Crystal  Space group  Case  observed  Theory  Remark  V/N [Å3/atom]
NiAu8  I4/mmm  -  -  WC  -  16.7
Nb₄Ta₂C₃  No. 164  -  -  PET-OMAD-S (machine-learned potential)  -  13.8
BiCu₂In  No. 59  -  -  HSEsol  -  19.4
MnTi₃Nb₂  No. 166  -  -  SevenNet-l3i5 (machine-learned potential)  doubtful: it relaxed to a cell whose proportions differ from the given one's by over 8%  16.0
WMo₂TaN₄  No. 38  -  -  PBEsol  -  10.1
La3Si2N3O4  I-4m2  -  -  HSE06  -  11.7
TaHf₃CN₃  No. 221  -  -  PBEsol  -  11.3
ZnPd₄La  No. 65  (100) biaxial strain, ε = -3%  -  TM  -  17.3
AgAlS2  Pna21  at 4 GPa  AgAlS2 (P3m1) at ambient pressure: volume 18.14 Å³/atom (diffraction)  PBEsol  -  19.7
Mg₃SiO  No. 221  -  -  MACE-MPA-0 (machine-learned potential)  -  15.4
CuPdCo  No. 44  -  -  HSE06  doubtful: it relaxed to a cell whose proportions differ from the given one's by over 8%  13.4
Cd₆S₄SeTe  No. 156  -  -  Stillinger-Weber (force field)  -  26.7